Experimentally, RuAl (Pm-3m) has a bulk modulus of 208 GPa. According to HSEsol, B2 RuAl (Pm-3m) has a B0 of 237 GPa. According to HSE06 hybrid DFT, LiGaO2 (Pna2_1, #33) has a B0 of 94 GPa. Measurements on BaCrO4 (Pnma) find a bulk modulus of 53.3 GPa (powder, synchrotron X-ray diffraction in a diamond-anvil cell with helium). At the rVV10 level, hashemite (BaCrO4) shows a B0 of 56 GPa. In experiments on ZnGa2O4 (Fd-3m), the bulk modulus is 233 GPa (spinel). At the HSEsol level, cubic spinel ZnGa2O4 shows a B0 of 210 GPa.